First-principles data

| Crystal | Symmetry | Case | Theory | Result | experiment |
|---|---|---|---|---|---|
| KYTe2O6 | Pnma | - | vdW-DF3-opt2 | formation enthalpy -2.0 eV/atom | - |
| uranium(IV) oxide | Fm-3m | - | DFT-PBE | lattice constant a 5.423 Å | a = 5.47 Å (cubic) |
| Al2Ca3Si3O12 | Ia-3d | - | r²SCANh | theoretical band gap 6.8 eV | - |
| B4C | Cm | - | DFT-r2SCAN | high-frequency relative permittivity 6.77 | - |
| bunsenite (nickel monoxide) | - | - | DFT-r2SCAN | lattice constant a 4.165 Å | a = 4.2 Å (cubic, slightly oxygen-rich, Ni-deficient) |
| scandium trifluoride | Pm-3m | - | AM05 | modulus of elasticity in shear (isotropic) 42.4 GPa; isotropic Young's modulus 111 GPa; isotropic Poisson's ratio 0.302; second-order elastic constant C11 243 GPa; second-order elastic constant C12 18.3 GPa; second-order elastic constant C13 18.3 GPa | - |
| hcp Re | P63/mmc | - | r²SCAN0 | mean atomic volume 14 A^3/atom | volume = 14.71 Å³/atom (diffraction) |
| Li4GeS4 | Pnma | - | vdW-DF-cx | lattice constant a 14.111 Å; unit-cell parameter b 7.737 Å; cell parameter along the c axis 6.121 Å | a = 14.034, b = 7.755, c = 6.15 Å (diffraction, on the paper's own axes) |
| EuBiW2O9 | Pnma | on the r2SCAN structure | r²SCAN with its own U and V | μ_spin(Eu) 5.93 μB | - |
| Sn5Cu6 | C2/c | - | B3LYP | bulk modulus B 69 GPa | bulk modulus = 84.4 GPa (ultrasonic pulse-echo) |
| dysprosium vanadate | I41/amd | - | DFT-r2SCAN | mean atomic volume 13 A^3/atom | volume = 13.34 Å³/atom (diffraction) |
| zinc-blende GaP | F-43m | - | HSEsol | Debye temp. 455 K | Debye temperature = 446 K (300 K) |
| delafossite CoPdO2 | R-3m | - | r²SCAN+D3 | modulus of elasticity in shear (isotropic) 97.4 GPa; isotropic Young's modulus 257 GPa; isotropic Poisson's ratio 0.318; second-order elastic constant C11 359 GPa; second-order elastic constant C12 136 GPa; second-order elastic constant C13 144 GPa | - |
| tetragonal barium tungstate | - | - | revPBE+D3 | static relative permittivity 10 | static permittivity = 8 (ceramic, microwave frequency) |
| potassium tetraborate | P-1 | - | DFT-r2SCAN | mean atomic volume 12 A^3/atom | volume = 11.92 Å³/atom (diffraction) |
| spinel V2FeO4 | - | - | vdW-DF-cx | mean atomic volume 10 A^3/atom | volume = 10.79 Å³/atom (diffraction) |
| KSi2P3 | C2/c | - | BLYP | formation enthalpy -0.4 eV/atom | - |
| Hg3Tl2Te4 | C2/c | - | r²SCAN+D4 | mean atomic volume 34 A^3/atom | volume = 31.42 Å³/atom (293 K, diffraction) |
| Heusler InTiPd2 | - | - | DFT-r2SCAN | mean atomic volume 16 A^3/atom | - |
| Ba2GdInTe5 | Cmc21 | - | r²SCANh | formation enthalpy -1.6 eV/atom | - |
| BiCu3S3 | P212121 | - | rVV10 | formation enthalpy -0.2 eV/atom | formation enthalpy = -209.9 kJ/mol (powder, 298 K, EMF with solid electrolyte) |
| Hg6Cs2S7 | P42nm | - | vdW-DF-cx | lattice constant a 13.988 Å; cell parameter along the c axis 4.168 Å | a = 13.958, c = 4.159 Å (tetragonal) |
| cesium antimony iodide | P-3m1 | lattice parameters and atomic positions from r2SCAN+rVV10 | TASK | theoretical band gap 2.0 eV | band gap = 2.05 eV (layered perovskite) |
| rock-salt PbTe | Fm-3m | - | DFT-PBE | TO(Γ) frequency 24.3 cm^-1 | zone-centre TO phonon = 32 cm⁻¹ |